Calculated properties

[DFT-PBE] Au3Cd2 (P-3m1, trigonal) (remark: doubtful: it includes the strain energy of another functional's geometry): formation enthalpy = -0.10 eV/atom
[DFT-PBE] InGaAlN3 (P3m1, trigonal), 6 GPa: length of lattice vector a = 3.256 Å, c = 16.06 Å, density = 5.711 g/cm³, mean distance to the closest neighbouring atom = 1.944 Å, shortest In–X distance (X in the first shell) = 2.075 Å, longest In–neighbour distance in the first coordination sphere = 2.174 Å
[DFT-PBEsol] HgZn3S2Se2 (Pmm2, orthorhombic): bulk modulus K = 67 GPa
[DFT-r2SCAN] SnGe4Si7 (Cm, monoclinic), uniaxially strained by +0.75% along [010]: mh* (harmonic average over directions) = 0.165 m0, strain energy = 0.573 meV per atom, uniaxial stress (+ tensile, − compressive) = 1.106 GPa
[PBE+D3(BJ)] zinc-blende CdSe (remark: without LO-TO splitting): top zone-centre optical mode = 167 cm-1 [measured: zone-centre TO phonon 169 cm⁻¹ (zincblende, 300 K)]
[SevenNet-0 (machine-learned potential)] MgFeCr4O8 (Imm2, orthorhombic) (remark: doubtful; without LO-TO splitting): top zone-centre optical mode = 663 cm-1
[SCAN] Pt4GeSi3 (Pm, monoclinic) (remark: doubtful: it includes the strain energy of another functional's geometry): formation enthalpy = -0.76 eV/atom
[DFT-PBE] RbSrLaTeO6 (F-43m, cubic), 3 GPa (remark: doubtful): mh* (harmonic average over directions) = 1.931 m0
[HSE06@PBE] SnBiInTe4, atomically thin sheet: calculated minimum direct energy gap = 0.981 eV
[r2SCAN+rVV10] PbCaHf2O6 (P4/mmm) (remark: doubtful): mh* (harmonic average over directions) = 1.863 m0
[DFT-PBEsol] In3As2Sb (I-4m2, tetragonal) (remark: doubtful): C44 = 30.33 GPa, isotropic Poisson ratio (VRH) = 0.306, HV (empirical estimate) = 3.401 GPa, longitudinal wave speed cL in a polycrystal = 3.787 km/s, transverse elastic wave velocity in the polycrystal = 2.001 km/s, Debye temperature from elastic constants = 213.6 K
[DFT-PBE] Ag2ClBr (P4/nmm, tetragonal) (remark: without LO-TO splitting): top zone-centre optical mode = 173 cm-1
[DFT (LDA)] HfTa2C3 (P-3m1), -0.5% uniaxial strain along [1-100]: N(E) within ~0.2 eV of EF = 0.277 states/eV per atom
[PET-MAD-S 1.6 (machine-learned potential)] In3GaPSb3 (Pmm2, orthorhombic) (remark: without LO-TO splitting): top zone-centre optical mode = 288 cm-1
[HSE06@PBE] LaLuGeI2, atomically thin sheet: calculated E_gap = 0.64 eV
[DFT-PBEsol] Cu2SnS3 (Cm), Imm2 order: cell volume per atom = 19.6 Å3/atom [measured: Cu2SnS3 (Cc): volume 20.11 Å³/atom (diffraction)]
[MACE-MPA-0 (machine-learned potential)] MnFe4Ni11 (Cm, monoclinic), biaxially strained by -1.2% in the (010) plane: cell volume per atom = 11.2 Å3/atom
[DFT-PBE] Cd2SnGeO6 (R3, rhombohedral): electron effective mass m* = 0.14 m0
[SevenNet-l3i5 (machine-learned potential)] PtNiSi2 (Pmc21), +1.5% biaxial strain in the (100) plane: strain energy = 3.412 meV per atom, average in-plane stress (tensile positive) = 2.618 GPa
[MACE-MPA-0 (machine-learned potential)] CrMnB8 (C2/m, monoclinic), uniaxially strained by +2.4% along [100]: cell volume per atom = 7.5 Å3/atom
[DFT-PBEsol] LaYO3 (P3m1, trigonal): electron effective mass m* = 0.97 m0
[PBE+D3(BJ)] TiMoS2Te2 (P3m1, trigonal): N(E) within ~0.2 eV of EF = 0.426 states/eV per atom
[DFT-PBEsol] ScIn3N4 (P3m1), +0.8% biaxial strain in the (0001) plane: length of lattice vector a = 3.557 Å, c = 11.08 Å, density = 6.091 g/cm³, mean distance to the closest neighbouring atom = 2.133 Å, shortest N–X distance (X in the first shell) = 2.083 Å, longest N–neighbour distance in the first coordination sphere = 2.174 Å
[rSCAN] HfNbW2Mo4 (P4/mmm) (remark: doubtful: it includes the strain energy of another functional's geometry): formation enthalpy = -0.09 eV/atom
[Stillinger-Weber (force field)] Zn4SSe2Te (P3m1, trigonal), biaxially strained by +2.4% in the (0001) plane: cell volume per atom = 24.3 Å3/atom
[DFT-PBE] Pb3HfNb2O9 (Cmmm, orthorhombic): N(E) within ~0.4 eV of EF = 0.301 states/eV per atom
[PBE+D3(BJ)] PtLiSb3 (I4mm, tetragonal): density = 9.195 g/cm³, mean distance to the closest neighbouring atom = 2.793 Å, length of lattice vector a = 3.530 Å, c = 16.45 Å, average distance from the Li site to its 9 nearest neighbors = 2.830 Å
[DFT-r2SCAN] M'-LuTaO4 (P2/c, monoclinic): calculated minimum direct energy gap = 4.897 eV
[SevenNet-l3i5 (machine-learned potential)] SnGeSiN4 (Pm) (remark: without LO-TO splitting): top zone-centre optical mode = 937 cm-1
[rSCAN] TaNbMo2 (P2/m), +3.6% uniaxial strain along [100]: N(E) within ~0.2 eV of EF = 0.637 states/eV per atom, ⟨vF⟩ = 6.372 10⁵ m/s
[DFT (LDA)] HfNbV2O8 (P2/m, monoclinic): formation enthalpy = -3.06 eV/atom
[DFT-PBE] CsAg3O2 (P-3m1, trigonal), biaxially strained by +1.6% in the (0001) plane: length of lattice vector a = 5.894 Å, c = 5.621 Å, density = 4.797 g/cm³, mean distance to the closest neighbouring atom = 2.365 Å, shortest Cs–X distance (X in the first shell) = 3.762 Å, longest Cs–neighbour distance in the first coordination sphere = 4.072 Å